Compound, Space group, Method, Atomic volume [Å^3/atom], experiment
K₂Ag₃BH₄, P3, r2SCAN+rVV10, 18.9, -
YSnPSe, R3m, r2SCAN+rVV10, 25.3, -
In₂GeP₂, R3m, DFT (r2SCAN), 25.3, -
SrCoO2, Cmmm, DFT (r2SCAN), 13.2, -
Li₂TlFeF₆, R3̄, r2SCAN+U, 13.5, -
Th₃OsIr₂Sn₃, P6̄2m, DFT (PBEsol), 22.1, -
K₂Zn₂TeS₄, C2/m, r2SCAN+rVV10, 25.8, -
BiBeHBO₄(OH), P1, r2SCAN+rVV10, 9.3, -
Zr3AlH, Pm-3m, DFT (r2SCAN), 17.1, -
K₂TlAsS₃, Cm, r2SCAN+rVV10, 27.1, -
YRhGe₂, Immm, DFT (r2SCAN), 18.8, -
Rb₄Na₂(O₂)₃, Immm, DFT (r2SCAN), 19.9, -
ScSn4, Cmmm, DFT (r2SCAN), 25.4, -
Au₃Cd, I4/mmm, DFT (r2SCAN), 18.0, Au3Cd (P4/mmm): volume = 17.46 Å³/atom (diffraction)
AgI (silver(I) iodide), P6₃/mmc, DFT (r2SCAN), 29.1, AgI (P6mm): volume = 34.45 Å³/atom (diffraction)
Ti₃RhH₄, P4/mmm, DFT (r2SCAN), 9.0, -